Calculated properties

Task: estimate the DFT (PBEsol) result for hexagonal lithium peroxide [#194] (-0.75% (0001) biaxial strain).
Answer: cell length a 3.102 Å, lattice parameter c 7.568 Å, density ρ 2.416 g/cm³, mean NN distance 1.782 Å, shortest bond length from O to its first coordination sphere 1.531 Å and largest O–ligand distance in the first coordination shell 1.531 Å
In experiments on unstrained LiO (P63/mmc), a = 3.142, c = 7.65 Å (experimental geometry quoted from Föppl) and the density is 2.31 g/cm³.